DFT results

Cd₃AsI₃ [Cmc2₁] was studied in hybrid DFT (HSE06), where its calculated band gap equals 2.01 eV.
AlAuMg [F4̄3m] was studied in DFT (r2SCAN), where its bulk modulus equals 84 GPa.
Within DFT (r2SCAN), a (010) slab of Al₄Fe₃N₅ [C222] is found to have a surface energy of 2.00 J/m².
Within DFT (r2SCAN), Ca3CrN3 [P63/m] (remark: the magnetic order is undecided) is found to have a magnetic moment of 0.00 μB per atom.
Within DD-RSH-CAM with spin-orbit coupling, Al₃CdSiP₅ [P2₁] is found to have a calculated band gap of 2.66 eV.
Within DFT (r2SCAN), ordered Mg₀.₅Zn₀.₅O [I4₁/amd] is found to have an electrons' distance to the next band at their edge of 3.42 eV, a holes' least distance to the next band, among the states near their edge of 0.00 eV, a hole mass in the lightest direction of 0.64 mₑ, a distance from the holes' edge to the other spin's of 0.00 eV and a holes' distance to the next band at their edge of 0.02 eV.
Within DFT (r2SCAN), Sc2Zr10Ga4C7Br [P63/mmc] is found to have an elongation of the equilibrium shape of 1, a flatness of the equilibrium shape of 3.65, a share of the equilibrium shape on its main form of face of 67 %, a mean surface energy of the equilibrium shape of 0.88 J/m², a formation energy of a 5 nm particle of -0.772 eV per atom and a sphericity of the equilibrium shape of 0.67.
H at an interstitial site in Be₂Zn₂HgTe₅ [I4̄m2] was studied in the study of a defect (r2SCAN+rVV10, against HSE06's band edges), where its defect's formation energy in mid-gap, under the growth that favours it equals 1.42 eV.
Within r2SCAN+U, MnO₂ [Pnnm] is found to have a magnetic moment of 0.00 μB per atom.
BeGe₂Si₂₈N₄₀ [Pm] was studied in DFT (r2SCAN), where its magnetic moment equals 0.00 μB per atom.
The (100) surface of Sr5O2(AsO4)2 [P21] was studied in DFT (r2SCAN), where its ionization energy equals 3.38 eV.
A (010) slab of Ga₂Ni [Pmm2] (without spin polarization) was studied in DFT (r2SCAN), where its surface energy equals 1.24 J/m².
Hf₂Eu₂O₇ [Fd3̄m] was studied in the Hubbard-I limit (on PBEsol, with multiplets scaled to measurement), where its f ion's valence in the Hubbard-I limit equals 3 and its energy to bring an electron from the filled bands into the f shell, in the Hubbard-I limit equals 3.1 eV.
Within DFT (r2SCAN), a (101̄2) slab of OsRe₃HfY [P6₃mc] is found to have a surface energy of 2.67 J/m².
Within r2SCAN+rVV10, K₂InHF₂S₂ [C222₁] is found to have a shear modulus of 20 GPa and a Young's modulus of 51 GPa.
Within r2SCAN+rVV10, TiAlCsO₄ [Pna2₁] is found to have a density of 3.61 g/cm³, an energy above competing phases of 1 meV/atom and a cohesive energy of 6.08 eV/atom.